Compound  Symmetry  System  Theory  Remark  Result  observed
Ta2CsNaS4  P-3m1, #164  -  PET-MAD-S 1.6 (machine-learned potential)  -  formation energy per atom -1.33 eV per atom  -
MnRh2Sn  I4/mmm  -  DFT-PBEsol  -  net magnetic moment μ 0.00 μB/atom  MnRh2Sn (L21, Fm-3m): saturation moment per atom = 0.775 μB (spontaneous magnetisation at 4.2 or 5 K)
Y2BaO3  C2/m, #12  -  DFT (r2SCAN)  -  transverse acoustic velocity vT in polycrystalline form 3.371 km/s; Debye temperature from elastic constants 440.5 K  -
Zn2CdSTe2  I-4m2, #119  -  DFT (r2SCAN)  -  orientationally averaged effective hole mass (harmonic average) 0.254 m_e  -
Sn2Al3RuSc3  P-62m, #189  -  hybrid DFT (HSE06)  -  D(E) averaged from about 0.2 eV below to about 0.2 eV above EF 0.203 states/eV per atom  -
BiAlSe2  C2/c, #15  -  MACE-MPA-0 (machine-learned potential)  -  B0 60 GPa  -
LiH  R3m, #160  under biaxial strain of -3% in the (0001) plane  DFT (r2SCAN)  -  lowest ω_opt(Γ) (< 0 if imaginary) 231.3 cm^-1; ε∞ (isotropic average) 3.804; mean long-wavelength refractive index 1.950; birefringence Δn (ne − no) 0.030  unstrained LiH (Fm-3m): refractive index = 1.9847 (at 589.2 nm, 298 K, prism refraction); unstrained LiH (NaCl type, Fm-3m): electronic permittivity = 3.6 (infrared reflectivity oscillator fit)
Zn2Hg2MgO5  R3m, #160  -  r2SCANh  -  V/N 13.6 Å3/atom  -
InPd4Sr  F-43m, #216  -  hybrid DFT (HSE06)  -  D(E) averaged from about 0.2 eV below to about 0.2 eV above EF 0.346 states/eV per atom  -
B2 CoGa  Pm-3m  +2% uniaxial strain along [001], other dimensions held  DFT (r2SCAN)  -  average distance from each atom to its closest neighbor 2.480 Å; shortest bond length from Ga to its first coordination sphere 2.480 Å; maximum distance from Ga to its first-shell neighbors 2.480 Å  -
AlBN2  Pmc21  -1% biaxial strain in the (001) plane  DFT (r2SCAN)  -  maximum distance from B to its first-shell neighbors 1.668 Å; ε⊥ (normal to the (001) plane) 0.515 %  -
Ga2AlAg3O6  C2/m, #12  -  r2SCAN+D3(BJ)  -  formation energy per atom -1.69 eV per atom  -
FePt4Ni4  I4/mmm  -  BEEF-vdW  -  computed band gap Eg 0.00 eV  -
Sc3N2  R-3m, #166  -  DFT-PBEsol  -  D(E) averaged from about 0.2 eV below to about 0.2 eV above EF 0.594 states/eV per atom; elastic modulus C11 292.6 GPa; elastic modulus C12 74.38 GPa; elastic modulus C13 39.79 GPa; elastic modulus C33 242.4 GPa; elastic modulus C44 -11.76 GPa  -
RhBaGeSi2  I4mm, #107  -  r2SCAN+SOC  -  D(E) averaged from about 0.2 eV below to about 0.2 eV above EF 0.392 states/eV per atom  -
Ge2STe3  Cm, #8  under biaxial strain of +0.8% in the (001) plane  HSE06+D3(BJ)  doubtful: a label or description may not fit the structure that was computed  V/N 31.0 Å3/atom  -
ZrLi2KCsSe4  P2, #3  -  PET-OMAD-S (machine-learned potential)  -  Hill shear modulus 8.58 GPa; E_VRH 21.59 GPa; highest Gamma-point phonon wavenumber of the calculated cell 411.0 cm^-1; mixing energy relative to Cs2Li2ZrSe4 and K2Li2ZrSe4 in the C222 structure 2.224 meV/atom; ν_VRH 0.258; polycrystalline longitudinal elastic wave velocity vl 2.670 km/s  -
W5TaTi2  C2/m, #12  under biaxial strain of +1.5% in the (001) plane  DFT (r2SCAN)  -  D(E) averaged from about 0.2 eV below to about 0.2 eV above EF 0.875 states/eV per atom; elastic strain energy 5.603 meV/atom; average in-plane stress (tensile positive) 4.037 GPa  -
Au3Ti2Ca  P4/mmm, #123  -  SevenNet-0 (machine-learned potential)  -  formation energy per atom -0.54 eV per atom  -
RhCoTa  C2/m, #12  under biaxial strain of -1% in the (001) plane  BEEF-vdW  -  V/N 14.0 Å3/atom  -
GaAl3N3As  Pm  -  DFT (r2SCAN)  -  ⟨d⟩ from the N site to its 4 NNs 1.988 Å  -
Ta3Mo5  C2  -  r2SCAN+SOC  -  V/N 16.4 Å3/atom  -
AlWTi2  Fm-3m, #225  -  DFT-PBEsol  -  room-temperature resistivity 37.2 μΩ-cm  -
WSTe  R3m  -1% biaxial strain in the (0001) plane  r2SCAN+D3(BJ)  -  V/N 21.1 Å3/atom  -
PbSn4  I4/m, #87  -  DFT (LDA)  doubtful  D(E) averaged from about 0.4 eV below to about 0.4 eV above EF 0.463 states/eV per atom  -
BaCu3  R-3m  -  DFT-PBEsol  -  room-temperature resistivity 23.2 μΩ-cm  -
CuC2NH2Br  P-1, #2  under biaxial strain of -2.4% in the (010) plane  rVV10  -  elastic strain energy 1.048 meV/atom; average in-plane stress (tensile positive) -0.511 GPa  -
ZrCd3  P4/mmm, #123  -  SCAN+rVV10  -  V/N 20.5 Å3/atom  volume = 20.99 Å³/atom (diffraction)
BaSrW2O8  I-4m2  -  WC  doubtful  orientationally averaged effective hole mass (harmonic average) 2.422 m_e  -
Zn4Co2Mn  R-3m, #166  same cell size and shape as MnCo2Al4  BLYP  -  net magnetic moment μ 0.63 μB/atom  -
Al4InP3As2  Imm2, #44  under biaxial strain of -3.6% in the (001) plane  BLYP  -  computed band gap Eg 1.47 eV  -
Sc4As3S  Cmmm, #65  -  optB86b-vdW  doubtful: it includes the strain energy of another functional's geometry  formation energy per atom -1.61 eV per atom  -